DFT results

Measurements on MgCuAs (P4/nmm) find a volume of 16.31 Å³/atom (diffraction). SevenNet-l3i5 (machine-learned potential) gives MgCuAs (space group P4/nmm) an atomic volume of 17 Å³ per atom.
PET-OMat-S (machine-learned potential) predicts that ordered Sn₀.₅Si₀.₅C (space group P3m1) has an atomic volume of 13 Å³ per atom.
r²SCAN gives LiAgS (space group P4₂/mmc) an atomic volume of 18 Å³ per atom.
SevenNet-l3i5+D3(BJ) (machine-learned potential) predicts that Ba2ZrTiO6 (space group Fm-3m) has an atomic volume of 14 Å³ per atom.